* Ni₆Au₂NS (R3̄m): r2SCAN volume 12.2 Å³/atom
* AuTaS₂ (P6̄m2): r2SCAN volume 18.6 Å³/atom
* FrAlPo2 (C2/c): r2SCAN+rVV10 volume 43.2 Å³/atom
* CsSb(SO₄)F₂ (Pna2₁): r2SCAN volume 17.3 Å³/atom
* K₂RhO₂F (P3̄m1): r2SCAN volume 13.9 Å³/atom
* Y2Be2FeSi2O10 (P21/c): r2SCAN+U volume 10.4 Å³/atom
* Dy₂SiO₄Se (Pbcm): r2SCAN volume 14.0 Å³/atom
* Rb₃Li₂YF₉ (P3̄m1): r2SCAN volume 15.0 Å³/atom
* Ca2HgO2Br2 (C2/m): r2SCAN volume 21.2 Å³/atom
* Gd₃N₂S (P3̄m1): r2SCAN volume 17.4 Å³/atom
* SrBiCuS₃ (Pnma): r2SCAN volume 22.4 Å³/atom
* K₃YAc₂S₆ (C2/m): r2SCAN+rVV10 volume 29.0 Å³/atom
* KPF6 (Fm-3m): r2SCAN volume 19.2 Å³/atom [lab value: KPF6 (Pa-3): volume 14.32 Å³/atom (diffraction)]
* MnInSn₂Se₄ (P2/m): r2SCAN+rVV10 volume 24.5 Å³/atom
* Rb₂PuI₂Br₄ (C2/m): r2SCAN+rVV10 volume 38.2 Å³/atom
* Sc₂TiNi₂ (P4/mbm): r2SCAN volume 16.7 Å³/atom